Calculated properties

r2SCAN+rVV10 predicts that Bi2InMg2 [No. 127] has an atomic volume of 26.9 A^3/atom.
r2SCAN gives MnScGe2 [No. 55] an atomic volume of 16.7 A^3/atom.
r2SCAN gives Mo2Ga [I4/mmm] an atomic volume of 15.3 A^3/atom.
r2SCAN gives TiHfP [No. 189] an atomic volume of 16.0 A^3/atom.
r2SCAN+rVV10 gives C11H16O6 [No. 4] an atomic volume of 8.9 A^3/atom.
In the lab, C10H7F2N3O (P-1) shows a volume of 10.66 Å³/atom (294 K, diffraction). r2SCAN+rVV10 predicts that C10H7F2N3O [No. 2] has an atomic volume of 9.8 A^3/atom.
r2SCAN predicts that Mg2KCs2H7 [No. 139] has an atomic volume of 16.5 A^3/atom.
In the lab, PdGd (Cmcm) shows a volume of 22.41 Å³/atom (diffraction). r2SCAN predicts that PdGd [No. 63] has an atomic volume of 22.9 A^3/atom.
r2SCAN+rVV10 gives SnKCl2F [No. 11] an atomic volume of 24.1 A^3/atom.
r2SCAN gives SnNb3Se6 [P6322] an atomic volume of 24.1 A^3/atom.
r2SCAN predicts that SnPd4Ca2Sb3 [No. 115] has an atomic volume of 22.4 A^3/atom.
r2SCAN predicts that IrCs3H6 [No. 225] has an atomic volume of 18.8 A^3/atom.
r2SCAN gives ZnRh9W2 [No. 123] an atomic volume of 14.0 A^3/atom.
r2SCAN predicts that AgGdP4O12 [No. 14] has an atomic volume of 12.9 A^3/atom.
r2SCAN predicts that Y2PdAs2 [P63mc] has an atomic volume of 22.0 A^3/atom.
r2SCAN+rVV10 gives Tl2CS3 [C2/c] an atomic volume of 23.7 A^3/atom.